ordered PbS0.2Se0.4Te0.4 in R3m by PBEsol → energy of formation -0.47 eV/atom
Y3Sb2P in Immm by PW91 (remark: doubtful: it includes the strain energy of another functional's geometry) → energy of formation -1.32 eV/atom
TiVO4 in Cmcm by WC (remark: doubtful: it includes the strain energy of another functional's geometry) → energy of formation -2.61 eV/atom
TaVN2 in P-6m2 by SevenNet-0 (machine-learned potential) → energy of formation -0.91 eV/atom
La3Te2S in I4/mmm by PBE → energy of formation -1.72 eV/atom
W2Mo in Cmme by LDA → energy of formation 0.00 eV/atom
TaNbWP3 in Amm2 by SevenNet-0 (machine-learned potential) → energy of formation -0.77 eV/atom
ferroelectric LiTaO3 in R3c by MACE-MPA-0+D3(BJ) (machine-learned potential) → energy of formation -2.93 eV/atom; vs measured: formation enthalpy -1416 kJ/mol (rhombohedral, powder, 298 K, oxide melt solution calorimetry with thermochemical cycle)
Hf2RuNi in Fm-3m by PBE → energy of formation -0.55 eV/atom
PtMn in P4/mmm by SevenNet-0 (machine-learned potential) (remark: not the ground state) → energy of formation -0.36 eV/atom
CaF2 in Fm-3m by WC (remark: doubtful: it includes the strain energy of another functional's geometry) → energy of formation -3.94 eV/atom; vs measured: formation enthalpy -1226 kJ/mol (298.15 K)
ordered Hf0.5Zr0.5NI in R3m, 2D sheet, 1-layer-thick film by PBE+D3(BJ) → energy of formation -1.59 eV/atom
ordered Sn0.5Ge0.5O2 in Cmmm by PBE → energy of formation -1.58 eV/atom
BaFe2S3 in Cmcm by SevenNet-l3i5 (machine-learned potential) → energy of formation -1.03 eV/atom
TiSnO4 in P21/c by PBEsol → energy of formation -2.32 eV/atom
HfGeZrTiO8 in Pm by MACE-MPA-0 (machine-learned potential) → energy of formation -2.99 eV/atom
In2AlN2As in Cm by LDA → energy of formation -0.34 eV/atom
MgZnCd4O6 in Cm by PBEsol → energy of formation -1.38 eV/atom
Ga2Al4AsPSb4 in P3m1 by PBE+D3 (remark: doubtful: it includes the strain energy of another functional's geometry) → energy of formation -0.22 eV/atom
L10 NiFe in P4/mmm by r2SCAN → energy of formation -0.10 eV/atom
MgAg3 in I4/mmm by PET-OMAD-S (machine-learned potential) → energy of formation -0.17 eV/atom
TiMoSi2 in Pmn21 by PET-OMat-S (machine-learned potential) → energy of formation -0.53 eV/atom
AgAuS in Cmcm by PBEsol → energy of formation 0.05 eV/atom
Ge3C in P3m1 by PBE → energy of formation 0.57 eV/atom